Simulation summary

GGA-PBE predicts that ZnGeSi2P4 [I-4] has a volume of 20.3 Å³/atom.
SevenNet-0 (machine-learned potential) predicts that In2Ga2SiO8 [C2/m] has a volume of 12.5 Å³/atom.
GGA-PBE predicts that CaAl2Si2-type BaCd2As2 has a volume of 28.3 Å³/atom.
PET-OMat-S (machine-learned potential) predicts that ordered Hg0.25Zn0.75S [P3m1] (-1.5% biaxial strain in the (0001) plane) has a volume of 21.3 Å³/atom.
DFT-LDA predicts that SnH4 [Cmcm] has a volume of 9.9 Å³/atom.
MACE-MPA-0 (machine-learned potential) gives AlScO3 [P3m1] a volume of 11.7 Å³/atom. Experimentally, AlScO3 (Pnma) has a volume of 9.30 Å³/atom (293 K, diffraction).
vdW-DF-cx predicts that ZrPCl [P-4m2] (at 0.5 GPa) has a volume of 21.1 Å³/atom.
GGA-PBE gives Lu2Mn3B2P4 [Cmmm] a volume of 13.2 Å³/atom.
GGA-PBEsol predicts that the tin zinc oxide SnZnO2 [P3m1] has a volume of 14.8 Å³/atom.
PET-OMat-S (machine-learned potential) predicts that Cu6In3Al2GaO12 [P-31m] (+2% biaxial strain in the (0001) plane) has a volume of 12.8 Å³/atom.
DFT-LDA predicts that intermetallic Be5Sc [P6/mmm] (-0.5% biaxial strain in the (0001) plane) has a volume of 9.8 Å³/atom.
PET-OMat-S (machine-learned potential) predicts that ordered Mg0.75Zn0.25O [P4/mmm] (-2.4% uniaxial strain along [001]) has a volume of 9.7 Å³/atom.
GGA-PBE gives the tungsten ruthenium oxide WRuO4 [Cmmm] a volume of 11.1 Å³/atom.
GGA-PBE gives 3C-Ag a volume of 17.8 Å³/atom. Experiment gives it a volume of 16.87 Å³/atom (diffraction).
rigid-ion Morse (force field) predicts that the barium zirconium tin oxide Ba3ZrSn2O9 [P4/mmm] (+1% uniaxial strain along [001]) has a volume of 14.4 Å³/atom.
PET-OMat-S (machine-learned potential) predicts that ordered Mg0.25Zn0.75O [Amm2] (-1.6% uniaxial strain along [010]) has a volume of 12.3 Å³/atom.
GGA-PBEsol gives ilmenite-type LiAsO3 [R-3] a volume of 9.6 Å³/atom. Experimentally, it has a volume of 9.48 Å³/atom (diffraction).
PBE+D3(BJ) gives ordered SnS0.5Se1.5 [Pm] (+0.8% uniaxial strain along [001]) a volume of 24.8 Å³/atom.
MACE-MPA-0 (machine-learned potential) predicts that GeTiO3 [R-3] has a volume of 14.7 Å³/atom.
PBE+U predicts that LiTlMn4O10 [Pm] has a volume of 12.7 Å³/atom.
DFT-LDA gives c-Si a volume of 19.8 Å³/atom. As measured, it has a volume of 20.02 Å³/atom (298 K, diffraction).
MACE-MPA-0 (machine-learned potential) gives intermetallic PtTi [P4/mmm] a volume of 15.9 Å³/atom. As measured, PtTi (Pm-3m) has a volume of 16.26 Å³/atom (diffraction).
BLYP gives Pb2ZrTiO6 [R3m] a volume of 14.5 Å³/atom.
PET-OMat-S (machine-learned potential) predicts that the manganese phosphide MnP4 [I4/mmm] (started as I4/mmm) (remark: not the ground state) has a volume of 15.0 Å³/atom. Measurements on MnP4 (P-1) find a volume of 14.60 Å³/atom (diffraction).
PET-MAD-S 1.6 (machine-learned potential) gives PbGeSi14 [P-42m] (+1.6% uniaxial strain along [001]) a volume of 21.5 Å³/atom.
vdW-DF predicts that Rb2SiF6 [Fm-3m] (-1% uniaxial strain along [111]) has a volume of 17.0 Å³/atom.
GGA-PBEsol predicts that In3AlN4 [Pc] has a volume of 14.0 Å³/atom.
MACE-MPA-0 (machine-learned potential) predicts that Sr2TiMnO6 [Fm-3m] (-1.2% biaxial strain in the (001) plane) has a volume of 11.7 Å³/atom.
MACE-MPA-0 (machine-learned potential) gives intermetallic Pd3AgCuIn [P3m1] a volume of 16.1 Å³/atom.
CHGNet 0.3.0 (machine-learned potential) predicts that anatase (TiO2) (-1.6% biaxial strain in the (100) plane) has a volume of 11.5 Å³/atom. Measurements on unstrained TiO2 (I41/amd) find a volume of 11.37 Å³/atom (298 K, diffraction).
rigid-ion Morse (force field) gives the magnesium zinc oxide MgZn2O3 [Cmc21] a volume of 11.8 Å³/atom.
r2SCAN+D3(BJ) predicts that AsI3 [R-3] (at 1 GPa) has a volume of 35.3 Å³/atom. As measured, AsI3 (R-3) at ambient pressure has a volume of 40.19 Å³/atom (diffraction).